[PBEsol] lanthanum palladium antimonide (LaPdSb2) (#129): DOS within ~0.2 eV of EF = 0.674 states/eV per atom, VRH shear modulus G = 31.78 GPa, Young's modulus E in the Hill approximation = 82.98 GPa, c11 = 117.0 GPa, c12 = 54.85 GPa, c13 = 50.87 GPa
[optB88-vdW] gold gallium telluride (AuGaTe2) (#156), -1% biaxial strain in the (0001) plane (remark: doubtful): ⟨vF⟩ = 3.480 10⁵ m/s
[PBE0] TiSiC2 (#186), on the lattice of HfSiC2: calculated direct band gap = 2.755 eV
[PET-MAD-S 1.6 (machine-learned potential)] B1 RbCl, -1.5% biaxial strain in the (001) plane: V/N = 35.2 Å³ per atom [measured: unstrained RbCl (Fm-3m): volume = 35.63 Å³/atom (diffraction)]
[HSE06@PBE] HfZrS2Se2 (#164), +3% uniaxial strain along [1-100], other dimensions held: calculated energy band gap = 1.08 eV
[PBEsol] C5SiN8 (I-4): V/N = 6.4 Å³ per atom
[PET-OMat-S (machine-learned potential)] tin iron niobium oxide (Sn2FeNbO6) (#25) (remark: without LO-TO splitting): maximum zone-center phonon frequency (no LO-TO splitting) = 820 cm^-1
[MACE-MPA-0 (machine-learned potential)] titanium niobium silicide (TiNbSi4) (#38): V/N = 14.6 Å³ per atom
[MACE-MPA-0 (machine-learned potential)] magnesium zinc oxide (Mg2Zn3O5) (#44) (remark: without LO-TO splitting): maximum zone-center phonon frequency (no LO-TO splitting) = 550 cm^-1
[revPBE] Cd2SnGeO6 (#146): average electron effective mass = 0.15 m_0
[PBE] intermetallic RuCoAl2 (#225): VRH Poisson's ratio = 0.254, longitudinal acoustic velocity (polycrystalline average) = 6.959 km s⁻¹, polycrystalline shear wave velocity = 3.994 km s⁻¹, θD from the mean sound velocity = 567.2 K
[HSE06] zirconium tin sulfide (ZrSnS4) (#156), on the lattice of TiSnS4: calculated direct band gap = 2.100 eV
[PBE] cadmium mercury zinc sulfide (CdHgZn2S4) (#8), -3.6% biaxial strain in the (010) plane: average electron effective mass = 0.12 m_0
[PBE] CaSO4 (F-43m), -0.5% uniaxial strain along [001]: E(ε) − E(0) = 0.021 meV atom⁻¹, uniaxial stress (+ tensile, − compressive) = -0.050 GPa
[PBE] MnIrSi (Pnma): net magnetic moment μ = 1.18 Bohr magnetons per atom
[PBEsol] iron tantalum oxide (FeTaO4) (#13): V/N = 10.9 Å³ per atom